AgGaTe2 in I-42d was studied in HSE06, where its volume equals 30.8 Å³/atom. In the lab, it shows a volume of 29.51 Å³/atom (diffraction).

Within LDA, HfZrS4 in P-3m1 (under biaxial strain of +2.25% in the (0001) plane) is found to have a volume of 21.6 Å³/atom.

Sn3PtS4Se2Te2 in P1 was studied in LDA, where its volume equals 23.4 Å³/atom.

AgCo2Al3 in P4/mmm was studied in PBEsol, where its volume equals 12.8 Å³/atom.

Within SCAN+rVV10, ScGaAlN3 in Imm2 is found to have a volume of 9.7 Å³/atom.

zincblende MgSe in F-43m (under biaxial strain of +0.75% in the (111) plane) was studied in PET-MAD-S 1.6 (machine-learned potential), where its volume equals 26.6 Å³/atom.

Within r²SCAN+rVV10, Ta2RhAl3 in P6_3/mmc is found to have a volume of 15.1 Å³/atom.

WC-type NbN (P = 5 GPa) was studied in r²SCAN+rVV10, where its volume equals 10.9 Å³/atom. Experiment gives NbN (P-6m2) at ambient pressure a volume of 10.44 Å³/atom (diffraction).

Within LDA, alpha-cristobalite-like CO2 is found to have a volume of 7.3 Å³/atom. Experimentally, CO2 (Pa-3) has a volume of 14.82 Å³/atom (150 K, diffraction).

Within r²SCAN-L, OsPdSb in F-43m is found to have a volume of 18.9 Å³/atom.

Within PBEsol, Al2BAs3 in P3m1 (+0.5% uniaxial strain parallel to [0001]) is found to have a volume of 19.9 Å³/atom.

Zn5S2Se2Te in R3m was studied in r²SCAN+rVV10, where its volume equals 22.3 Å³/atom.